Calculated properties

At the PBEsol level, half-Heusler HfPdSn shows a V/N of 20.7 Å³/atom. As measured, HfPdSn (F-43m) has a volume of 20.83 Å³/atom (diffraction).